Hf2TiN3 [P-3m1] was studied in PBEsol, where its ΔEf equals -1.87 eV per atom.

Within SevenNet-0 (machine-learned potential), NaAsCO [R3m] (remark: doubtful: it relaxed to a cell whose proportions differ from the given one's by over 8%; without LO-TO splitting) is found to have a highest optical phonon frequency at Γ of 2099 cm-1.

Within PBEsol, GaAlN2 [R3m] is found to have a transverse wave speed cT in a polycrystalline solid of 4.853 km s⁻¹ and an elastic-constant Debye temperature TD of 723.6 K.

TaZrC2 [P4/mmm] was studied in PBEsol, where its elastic-constant Debye temperature TD equals 645.1 K.

Within PBEsol, ordered LiBr0.75Cl0.25 [Pm-3m] is found to have an average volume per atom of 19.0 A^3/atom.

Within PBEsol, L12 ScAl3 [Pm-3m] is found to have a bulk modulus B of 92 GPa. When ScAl3 (Pm-3m) is measured, the bulk modulus is 91.5 GPa (L12 ordered cubic, 298 K).

Within PET-OMAD-S (machine-learned potential), α-lithium oxide is found to have a bulk modulus B of 79 GPa. In experiments on it, the bulk modulus is 75 GPa (antifluorite (alpha), powder XRD under pressure).

α-molybdenum diboride was studied in PBEsol, where its elastic tensor component C13 equals 246.6 GPa, its elastic tensor component C33 equals 410.7 GPa, its elastic tensor component C44 equals 163.3 GPa, its VRH Poisson's ratio equals 0.275, its longitudinal acoustic velocity (polycrystalline average) equals 8.519 km s⁻¹ and its transverse wave speed cT in a polycrystalline solid equals 4.744 km s⁻¹.

rock-salt YSe [Fm-3m] was studied in r2SCAN, where its ρ(300 K) equals 43.9 uOhm cm.

B2 AuSc was studied in PBEsol, where its calculated VBM–CBM gap equals 0.00 eV. Measurements on it find a band gap of 0 eV (CsCl type, a metal, no gap).

Within PBEsol, TiSi2C3 [P3m1] (-0.75% biaxial strain in the (0001) plane) is found to have a strain perpendicular to the (0001) plane of 0.330 %.

hawleyite (cadmium sulfide) was studied in MACE-MPA-0+D3(BJ) (machine-learned potential), where its average volume per atom equals 25.3 A^3/atom. As measured, CdS (F-43m) has a volume of 24.81 Å³/atom (diffraction).

MgAgAs-type PbAuY was studied in PBEsol, where its bulk modulus B equals 82 GPa.

Within LDA, double perovskite Ba2MgWO6 [Fm-3m] is found to have a me* of 1.00 mₑ.

Within PBEsol, NbTiCN [P3m1] is found to have a ρ(300 K) of 36.4 uOhm cm.

La4PTe3 [Pm-3m] was studied in PBEsol, where its transverse wave speed cT in a polycrystalline solid equals 2.215 km s⁻¹ and its elastic-constant Debye temperature TD equals 233.8 K.

AgRhRu2 [P3m1] was studied in PBEsol, where its ρ(300 K) equals 15.9 uOhm cm.

Nb2GaC MAX phase [P63/mmc] was studied in WC, where its density of states N(E) averaged over approximately EF ± 0.2 eV equals 0.428 states/eV per atom.

Within LAK, matlockite-type BaFCl [P4/nmm] (at 6 GPa) is found to have a calculated Eg^dir of 5.841 eV.

Al3N2As [I-4m2] was studied in PET-MAD-S 1.6 (machine-learned potential), where its average volume per atom equals 13.7 A^3/atom.

Within vdW-DF-cx, Ge3Si [P-4m2] is found to have a ΔEf of 0.02 eV per atom.

Within PET-OMAD-S (machine-learned potential), NaPb [P4/mmm] is found to have an elastic tensor component C44 of 14.96 GPa, a VRH Poisson's ratio of 0.289, a longitudinal acoustic velocity (polycrystalline average) of 2.465 km s⁻¹, a transverse wave speed cT in a polycrystalline solid of 1.343 km s⁻¹ and an elastic-constant Debye temperature TD of 147.9 K.

Within PBEsol, β-tin [I41/amd] is found to have a lattice parameter along the a axis of 5.818 Å, a cell length c of 3.176 Å, a ρ of 7.335 g/cm³, a mean nearest-neighbour distance of 3.015 Å, a minimum first-shell distance around Sn of 3.015 Å and a first-shell Sn bond distance (max.) of 3.176 Å. In experiments on it, a = 5.82, c = 3.17 Å (white tin, 298 K) and the density is 7.3 g/cm³ (white tin (β, body-centred tetragonal)).

Within PBEsol, AgCuSn2 [P-3m1] (remark: without LO-TO splitting) is found to have a highest optical phonon frequency at Γ of 203 cm-1.